{"compound": "CoCu", "space_group": "C2/m, #12", "system": "under uniaxial strain of -1.6% in the [100] direction", "method": "PET-OMat-S (machine-learned potential)", "atomic volume [Å^3/atom]": 11.3}
{"compound": "ZrO2", "space_group": "P42/nmc", "system": "+1.2% biaxial strain in the (001) plane", "method": "GGA-PBEsol", "atomic volume [Å^3/atom]": 11.3, "expt.": "unstrained ZrO2 (P42/nmc): volume 11.16 Å³/atom (diffraction)"}
{"compound": "BSb", "space_group": "P63mc", "method": "PET-OMat-S (machine-learned potential)", "atomic volume [Å^3/atom]": 18.3}
{"compound": "TaNbW2Se8", "space_group": "Pmm2", "system": "-2.4% biaxial strain in the (010) plane", "method": "GFN1-xTB (tight binding)", "atomic volume [Å^3/atom]": 17.7}
{"compound": "SSe3Ta2", "space_group": "Pm, #6", "method": "PBE+D3(BJ)", "atomic volume [Å^3/atom]": 20.6}
{"compound": "LaLuO6Y2", "space_group": "P3m1, #156", "system": "-1.5% (0001) biaxial strain", "method": "MACE-MPA-0 (machine-learned potential)", "atomic volume [Å^3/atom]": 14.0}
{"compound": "NTi", "method": "GGA-PBEsol", "atomic volume [Å^3/atom]": 9.3, "expt.": "volume 9.49 Å³/atom (diffraction)"}
{"compound": "AuMg3", "space_group": "P-6m2, #187", "method": "MACE-MPA-0 (machine-learned potential)", "atomic volume [Å^3/atom]": 21.3, "expt.": "AuMg3 (P-3c1): volume 19.96 Å³/atom (diffraction)"}
{"compound": "Al2As3Ga2Sb", "space_group": "R3m, #160", "system": "+4.5% (11-20) biaxial strain", "method": "GFN1-xTB (tight binding)", "atomic volume [Å^3/atom]": 25.4}
{"compound": "MoS8W3", "space_group": "P-6m2, #187", "system": "-1.5% (0001) biaxial strain", "method": "vdW-DF-cx", "atomic volume [Å^3/atom]": 17.2}
{"compound": "GeO4Ti", "space_group": "P-42_1m, #113", "method": "r²SCAN", "atomic volume [Å^3/atom]": 9.9}
{"compound": "HfSnSi2O8", "space_group": "I-4m2", "system": "+2% biaxial strain in the (110) plane", "method": "MACE-MPA-0 (machine-learned potential)", "atomic volume [Å^3/atom]": 11.2}
{"compound": "CaSe4Y2", "space_group": "Fd-3m, #227", "method": "GGA-PBE", "atomic volume [Å^3/atom]": 31.1}
{"compound": "Al2NP", "space_group": "P-6m2, #187", "system": "pressure: 6 GPa", "method": "LDA", "atomic volume [Å^3/atom]": 14.6}
{"compound": "Os2CdZn4Ga", "space_group": "R-3m", "system": "at 16 GPa", "method": "LDA", "atomic volume [Å^3/atom]": 12.8}
{"compound": "O9Sr3TiZr2", "space_group": "Cmmm, #65", "method": "SevenNet-0 (machine-learned potential)", "atomic volume [Å^3/atom]": 14.0}